DFT results

formula & symmetry & system & functional & remark & result & measured \\
\hline
cubic HfN$_{4}$Sc$_{3}$ & Pm$\bar{3}$m & uniaxial strain ε = +3% along [001] & DFT (PBE) & - & cell volume per atom 11.7 Å³/atom & - \\
monoclinic CuFeI$_{4}$ & Cm & -4.5% (001) biaxial strain & DFT-LDA & - & cell volume per atom 26.0 Å³/atom & - \\
orthorhombic gold dioxide (AuO$_{2}$) & Cmcm & - & PBE+D3(BJ) & - & density ρ 9.105 g/cm3; mean distance between the gold site and the 6 closest atoms 2.253 Å & - \\
rhombohedral aluminum hydride (AlH$_{3}$) & R$\bar{3}$c & under 1.5 GPa & DFT (PBE) & without LO-TO splitting & maximum zone-center phonon frequency (no LO-TO splitting) 1989 cm-1 & - \\
Ni2H & R-3m & -1% uniaxial strain along [0001] & DFT-LDA & - & net magnetization 0.12 μ_B/atom & - \\
Br$_{2}$GeLa$_{2}$ & - & two-dimensional (2D) nanosheet, strained +1.6% along both in-plane axes & DFT (PBEsol) & - & E$_{vac}$ − E$_{CBM}$ 4.21 eV & - \\
trigonal CHf$_{3}$N$_{5}$Nb$_{3}$ & P3m1 & cell parameters taken from Hf$_{3}$Mo$_{3}$CN$_{5}$ & DFT (PBE) & - & near-Fermi-level density of states (DOS, window half-width ≈ 0.4 eV) 0.360 states/eV per atom & - \\
monoclinic S$_{2}$SnSr & P2$_{1}$/c & cell parameters taken from BaSnS$_{2}$ & DFT (PBEsol) & - & direction-averaged optical dielectric constant 8.068; n$_{∞}$ (orientational average) 2.840 & - \\
Pb2NI & R-3m & - & r2SCAN meta-GGA & - & cell volume per atom 26.0 Å³/atom & - \\
Ge$_{2}$S$_{3}$Se & - & two-dimensional (2D) nanosheet & DFT (PBE) & doubtful & ionization potential 5.89 eV & - \\
tetragonal Co$_{3}$Ni$_{3}$Pt$_{2}$ & P$\bar{4}$m2 & - & SevenNet-l3i5 (machine-learned potential) & - & cell volume per atom 12.1 Å³/atom & - \\
face-centered cubic scandium & - & - & DFT (PBE) & - & near-Fermi-level density of states (DOS, window half-width ≈ 0.2 eV) 1.856 states/eV per atom; Fermi velocity averaged over the Fermi surface 2.666 10⁵ m/s & - \\
rhombohedral antimony telluride (Sb$_{2}$Te$_{3}$) & R$\bar{3}$m & -0.5% (0001) biaxial strain & PBE+D3(BJ) & - & cell volume per atom 31.3 Å³/atom & unstrained Sb2Te3 (R-3m): volume 31.24 Å³/atom (diffraction) \\
rhombohedral BaF$_{4}$Sr & R$\bar{3}$m & - & DFT (PBEsol) & - & cell volume per atom 17.6 Å³/atom & - \\
trigonal COPbV & P3m1 & +0.75% [1$\bar{1}$00]/[0001] shear strain & MACE-MPA-0 (machine-learned potential) & - & strain energy E$_{s}$ 0.020 meV/atom; shear stress 0.035 GPa & - \\
AgNiSn & I4/mmm & - & DFT (PBEsol) & - & lowest zone-centre optic mode frequency (negative when imaginary) 78.87 cm-1 & - \\
trigonal CdS$_{6}$Te$_{2}$Zn$_{7}$ & P3m1 & +1% (11$\bar{2}$0) biaxial strain & PET-OMAD-S (machine-learned potential) & - & cell volume per atom 22.2 Å³/atom & - \\
chromium oxybromide (CrOBr) & - & two-dimensional (2D) nanosheet, strained -3% along both in-plane axes & r2SCAN meta-GGA & - & net magnetization 1.00 μ_B/atom & - \\
YScAlN3 & Imm2 & - & DFT-LDA & doubtful & direction-averaged optical dielectric constant 9.736; n$_{∞}$ (orientational average) 3.120 & - \\
hexagonal F$_{5}$GeY$_{3}$ & P$\bar{6}$2m & - & DFT (PBEsol) & - & density ρ 4.651 g/cm3; average nearest-neighbour interatomic distance 2.289 Å; lattice parameter a 6.853 Å; cell parameter along the c axis 3.812 Å; mean distance between the germanium site and the 6 closest atoms 2.941 Å & - \\
monoclinic Al$_{2}$Mg$_{3}$N$_{4}$ & C2/c & -1.5% (010) biaxial strain & DFT (PBEsol) & - & longest N bond length in the first coordination shell 2.308 Å; relative change in the (010) interplanar spacing 1.420 % & - \\
orthorhombic CoMnP & Pnma & - & DFT-LDA & - & near-Fermi-level density of states (DOS, window half-width ≈ 0.4 eV) 0.652 states/eV per atom; DOS spin polarization near E$_{F}$ -12.95 %; maximum site-projected spin moment 2.343 μB & - \\
Mo2N & I41/amd & - & DFT (PBEsol) & - & near-Fermi-level density of states (DOS, window half-width ≈ 0.2 eV) 0.672 states/eV per atom & - \\
CsBiNb2O7 & P4/mmm & - & DFT (PBEsol) & - & density ρ 6.274 g/cm3; average nearest-neighbour interatomic distance 2.104 Å; lattice parameter a 3.873 Å; cell parameter along the c axis 11.29 Å; mean distance between the bismuth site and the 12 closest atoms 2.692 Å & - \\
Br$_{4}$CdPb & - & two-dimensional (2D) nanosheet & DFT (PBE) & - & harmonic average of the effective mass of holes over crystal directions 1.123 m₀ & - \\
trigonal Ga$_{2}$SeTe & P3m1 & - & r2SCAN+D3(BJ) & - & enthalpy of formation -0.52 eV/atom & - \\
monoclinic AlAs$_{6}$Ga$_{6}$Sb & Cm & - & GFN1-xTB (tight binding) & - & cell volume per atom 24.3 Å³/atom & - \\
PbAl2S4 & Cccm & +2% biaxial strain in the (001) plane & DFT-LDA & - & harmonic average of the effective mass of holes over crystal directions 0.753 m₀ & - \\
SnGe6Si & R3m & -1% biaxial strain in the (11-20) plane & r2SCAN meta-GGA & - & near-Fermi-level density of states (DOS, window half-width ≈ 0.2 eV) 0.012 states/eV per atom & - \\
tetragonal Cu$_{6}$GaPt & P4/mmm & (110)-plane biaxial strain: -3%, cell clamped out of plane & MACE-MPA-0 (machine-learned potential) & - & strain energy E$_{s}$ 25.09 meV/atom; average in-plane normal stress (+ tensile, − compressive) -11.52 GPa & - \\
Ti2WAl5 & Pmm2 & -2% biaxial strain in the (001) plane & EAM (force field) & - & strain energy E$_{s}$ 2.502 meV/atom; average in-plane normal stress (+ tensile, − compressive) -1.271 GPa & - \\
AuBr & P42/ncm & - & r2SCAN+D3(BJ) & - & density ρ 8.364 g/cm3; lattice parameter a 4.196 Å; cell parameter along the c axis 12.49 Å & a = 4.296, c = 12.146 Å (diffraction); AuBr (phase not stated): density 7.9 g/cm³ \\